DFT results

| crystal | space group | system | experimental value | functional | remark | ionisation energy [eV] |
|---|---|---|---|---|---|---|
| ordered Ga0.5Al0.5P | R3m | (11-20) slab, 3.9-Å-thick slab | - | DFT (PBE) | - | 5.70 |
| Ga3ScAl2N6 | P31m | (10-10) slab, 9.7-Å-thick slab | - | DFT (PBE) | - | 5.87 |
| rhombohedral germanium(II) selenide | - | freestanding sheet, 2-layer-thick film | GeSe (orthorhombic layered, Pnma): ionisation energy = 5.48 eV (XPS) | rSCAN | doubtful | 4.70 |
| zinc-blende ZnS | - | (110) slab, 9.5-Å-thick slab | ionisation energy = 7.5 eV ((110) face, photoemission) | HSE06+D3(BJ) | - | 6.74 |
| ZnSiN2 (zinc silicon nitride) | R3m | (11-20) slab, 9.2-Å-thick slab | - | vdW-DF-cx | - | 5.35 |
| MgZnO2 | Pmc21 | (010) surface, 5.6 Å film | - | DFT (PBEsol) | - | 5.44 |
| ordered MoS0.5Se1.5 | P2_1/m | freestanding sheet, 2-layer-thick film | - | PBE+D3(BJ) | - | 5.40 |
| ordered Si0.5Ge0.5 | P3m1 | (11-20) slab, hydrogen-terminated film, 8.0 Å thick | - | r2SCAN+SOC | - | 4.77 |